Simulation summary

1. orthorhombic CuNi2SeSi5Y3 [#59]: DFT (r2SCAN) weighted surface energy of the Wulff shape 0.35 J m⁻², percentage area of the main crystallographic form in the equilibrium habit 82 %, degree of flatness of the equilibrium particle shape 8.41, particle elongation (Gibbs–Wulff construction) 1.04, sphericity Ψ of the equilibrium particle shape 0.48
2. tetragonal IrNi2Pt2 [#107]: DFT (r2SCAN) bulk elastic modulus 254 GPa
3. triclinic Lu4N16NaOPSi8 [#1]: DFT (r2SCAN) atomic volume 12 Å³ per atom
4. NiO [P63/mmc]: r2SCAN+U shear modulus μ 93 GPa, elastic modulus (E) 243 GPa [observed: NiO (Fm-3m): shear modulus 90.77 GPa (single crystal, 298 K), Young's modulus 231.9 GPa (single crystal, 298 K)]